Simulation summary

Within revPBE+D3(BJ), monoclinic InSe (C2/m) (remark: without LO-TO splitting) is found to have a highest optical phonon frequency at Γ of 217 cm-1. Experiment gives InSe (gamma (layered), R3m) a highest zone-centre phonon of 227 cm⁻¹ (Raman).

CuInNCl (R3m) was studied in PBE+D3(BJ) (remark: doubtful), where its near-Fermi-level density of states (DOS, window half-width ≈ 0.2 eV) equals 0.099 states/eV per atom.

Within GFN1-xTB (tight binding), rhombohedral SnSi4Ge5 (R3m, #160) ((10-10)-plane biaxial strain: -1.5%) is found to have a computed Eg of 0.0 eV.

Within HSE06@PBE, rhombohedral ZnCdSn2O6 (R3, #146) (external pressure of 10 GPa) is found to have a computed Eg of 3.2 eV.

Within GW (G₀W₀@LDA), trigonal BaMg2P2 (P-3m1, #164) ((10-10)-plane biaxial strain: +2.4%) is found to have a computed Eg (direct) of 2.251 eV.

hexagonal WMoSe4 (P-6m2, #187) ((0001)-plane biaxial strain: +2%) was studied in GLLB-SC, where its effective mass of electrons equals 0.68 m_0.

monoclinic PdP2 (C2/c, #15) ((001)-plane biaxial strain: +1%) was studied in DFT-LDA (remark: doubtful: the gap is so narrow that the bands may be inverted), where its hole effective mass (harmonic mean over directions) equals 0.762 m_0.

Within rev-vdW-DF2, PtPdSe4 (P21/c) (+3% uniaxial strain along [010]) (remark: doubtful) is found to have a b-axis length of 8.025 Å.

Within GGA-PBEsol, a sheet of ZrSe2 (on the lattice of PtSe2) is found to have an ionization potential (IP) of 5.4 eV.

rhombohedral GeSi5N8 (R-3m, #166) ((0001)-plane biaxial strain: -1.5%) was studied in GFN1-xTB (tight binding), where its strain energy equals 7.167 meV per atom and its average in-plane stress (tensile positive) equals -8.570 GPa.

Within DFT-LDA, Rb4SeS4 (P-43m) is found to have an effective mass of electrons of 2.11 m_0.

Within r2SCAN meta-GGA, orthorhombic TaNbO5 (Pmn21, #31) (under uniaxial strain of -1.5% in the [001] direction) is found to have an average volume per atom of 14 Å3/atom.

trigonal Rb2Li2TeSe3 (P3m1, #156) (external pressure of 0.5 GPa) was studied in WC, where its effective mass of electrons equals 0.40 m_0.

orthorhombic CaPbZr2O6 (Pmm2, #25) was studied in WC (remark: doubtful: it includes the strain energy of another functional's geometry), where its ΔEf equals -2.9 eV/atom.

GeSiO4 (P21) (+3% uniaxial strain along [100], other dimensions held) was studied in GGA-PBEsol, where its mean NN distance equals 1.665 Å, its shortest O nearest-neighbour distance equals 1.620 Å and its distance from oxygen to the furthest atom in its first coordination sphere equals 1.755 Å.

trigonal W4S3Se4Te (P3m1, #156) was studied in rev-vdW-DF2, where its ΔEf equals -0.6 eV/atom.

Within GFN1-xTB (tight binding), Nb2W2SSe7 (P3m1) (remark: without LO-TO splitting) is found to have a highest optical phonon frequency at Γ of 411 cm-1.

Within r2SCAN meta-GGA, Mg2Zn3O5 (Imm2) (+1% biaxial strain in the (001) plane, other dimensions held) is found to have a mean NN distance of 1.981 Å, a shortest Mg nearest-neighbour distance of 1.975 Å and a distance from magnesium to the furthest atom in its first coordination sphere of 1.984 Å.

Within r2SCAN meta-GGA, Al3NP2 (P3m1) (+3% biaxial strain in the (0001) plane) is found to have an average volume per atom of 18 Å3/atom.

Within GGA-PBE, Ti2NiSi (I-4m2) (on the lattice of Mn2NiSi) is found to have a near-Fermi-level density of states (DOS, window half-width ≈ 0.2 eV) of 0.687 states/eV per atom, an average Fermi velocity of 2.335 10⁵ m/s and a maximum site-projected spin moment of 0.000 μ_B.

trigonal SnSi5C6 (P3m1, #156) was studied in GFN1-xTB (tight binding), where its min. optical phonon freq. at Γ (imag. as negative) equals 80.10 cm-1.

Within GGA-PBE, h-ScN (P63/mmc, #194) (remark: doubtful) is found to have an ε(0) of 35. Measurements on ScN (Fm-3m) find a static permittivity of 29.5 (film, spectroscopic ellipsometry).

Within GGA-PBE, cubic HfFe2 (Fd-3m, #227) is found to have a near-Fermi-level density of states (DOS, window half-width ≈ 0.2 eV) of 0.700 states/eV per atom, a degree of spin polarisation around EF of -1.37 % and a maximum site-projected spin moment of 1.882 μ_B.

Within PET-OMat-S (machine-learned potential), monoclinic InGa2Al3N6 (Cm, #8) ((010)-plane biaxial strain: -1.2%) is found to have a strain energy of 3.930 meV per atom and an average in-plane stress (tensile positive) of -4.374 GPa.